Simulation summary

Task: estimate the PBEsol result for a thin (100)-oriented layer of In₂NP (thickness ≈ 8 Å, indices referred to the ordered cell, Sb substituted for the outermost P).
Answer: ionization energy 5.1 eV

Q: What does PBEsol give for the neutral titanium self-interstitial in LT-TiPtGe (48-atom simulation cell, with respect to the elemental phases)?
A: The formation enthalpy is 1.1 eV.

Task: estimate the PBEsol result for a tantalum-on-niobium substitution in Ti₂NbN₃ (space group I4/mmm) (1/5 substitution).
Answer: density of states within about 0.4 eV of the Fermi energy 0.412 states/eV per atom

Q: What does PBE give for CSi3 (space group R3m) (remark: doubtful)?
A: The density of states within about 0.4 eV of the Fermi energy is 0.206 states/eV per atom.

Task: estimate the PBEsol result for a neutral missing zinc atom (site 2 of 5) in CdZn₅S₆ (space group P3m1) (supercell size: 36 atoms) (remark: doubtful: the moment doesn't fit the electron count, so bands are partly filled on this k-mesh).
Answer: total magnetization of the cell 0.761 Bohr magnetons and maximum local spin moment 0.067 Bohr magnetons

Q: What does PBEsol give for ordered Cd₀.₅Zn₀.₅Al₂O₄ (space group F-43m)?
A: The density is 4.888 g/cc, the average nearest-neighbor distance ⟨d_NN⟩ is 1.940 Å, the cell length a is 8.253 Å and the average distance d_avg from Al to the 6 nearest atoms is 1.933 Å.

Task: estimate the LDA result for a 2D slab of rhombohedral moly disulfide (number of layers: 1).
Answer: conduction-band effective mass 0.46 mₑ

Q: What does PBE give for a neutral missing germanium atom (site 3 of 3) in a sheet of germanium monophosphide (supercell size: 36 atoms)?
A: The ionization energy is 5.2 eV.

Q: What does PBEsol give for SnSi₂CGe₂ (space group P3m1) (remark: without LO-TO splitting)?
A: The highest optical phonon frequency at Γ is 718 cm⁻¹.

Task: estimate the PBE result for aluminium nitride(10-10) (film thickness 10.8 Å) (remark: doubtful: it includes the strain energy of another functional's geometry).
Answer: surface formation energy 2.2 J m-2

Q: What does r2SCAN+D3(BJ) give for alpha-tin(II) oxide (space group P4/nmm)?
A: The cell length a is 3.800 Å, the unit-cell parameter c is 4.769 Å, the density is 6.497 g/cc, the average nearest-neighbor distance ⟨d_NN⟩ is 2.221 Å and the average layer-to-layer distance is 4.769 Å.
Measurements on it find a = 3.802, c = 4.836 Å (tetragonal) and a density of 6.446 g/cm³ (tetragonal).

Q: What does HSE06 give for a (11-20) film of ScYN2 (about 8 Å thick)?
A: The calculated electronic band gap is 1.9 eV.

Task: estimate the PBEsol result for a neutral lutetium antisite on the barium site in double perovskite Ba₂LuNbO₆ (supercell size: 30 atoms) (remark: doubtful).
Answer: total magnetization of the cell 0.059 Bohr magnetons and maximum local spin moment 0.020 Bohr magnetons

Task: estimate the SCAN result for ordered Mg₀.₅Cd₀.₅S₀.₅Se₀.₅(11-20) (space group P3m1) (film thickness 8.4 Å).
Answer: electron affinity χ 3.8 eV

Q: What does HSE06@PBE give for MgPbSeTe(11-20) (space group R3m) (film thickness 4.3 Å)?
A: The electron affinity χ is 3.1 eV.

Task: estimate the PBE result for ordered Zr₀.₅Ti₀.₅O₂ (space group I4₁/a).
Answer: conduction-band effective mass 2.00 mₑ

Task: estimate the PBE result for a silicon-on-aluminum substitution in ordered In₀.₇₅Al₀.₂₅N (space group P3m1) (1/4 substitution).
Answer: calculated electronic gap between occupied and empty levels 0.000 eV

Task: estimate the SCAN result for Pd₆AlBBi (space group P-6).
Answer: density of states within about 0.4 eV of the Fermi energy 0.338 states/eV per atom

Q: What does PBE give for MnZrO₃ (space group R3c) (remark: not the ground state)?
A: The conduction-band effective mass is 2.39 mₑ.

Q: What does HSE06@PBE give for WMoSe4 (space group Pmmn)?
A: The calculated smallest direct gap is 1.524 eV.
In experiments on WMoSe4 (alloy, P63/mmc), the smallest direct gap is 1.56 eV (optical absorption at room temperature).

Q: What does PBEsol give for a neutral interstitial copper atom in tungstia (space group Cmmm) (+0.75% biaxial strain in the (110) plane, 32-atom supercell)?
A: The calculated electronic gap between occupied and empty levels is 0.000 eV.

Task: estimate the PBE result for the (10-10) surface of Li3Bi (space group P63/mmc) (8.3 Å film).
Answer: electron affinity χ 3.5 eV

Task: estimate the r2SCAN result for B20 PtAl (space group P213).
Answer: cell length a 4.878 Å, density 12.71 g/cc, average nearest-neighbor distance ⟨d_NN⟩ 2.604 Å and minimum atomic pair distance r_min 2.604 Å
Experimentally, it has a = 4.863 Å (FeSi type, powder XRD with LaB6 standard) and a density of 12.8 g/cm³ (X-ray).

Task: estimate the PBEsol result for PtPb₄ (space group P4/nbm).
Answer: mean atomic volume 27 Å³ per atom
When it is measured, the volume is 26.55 Å³/atom (diffraction).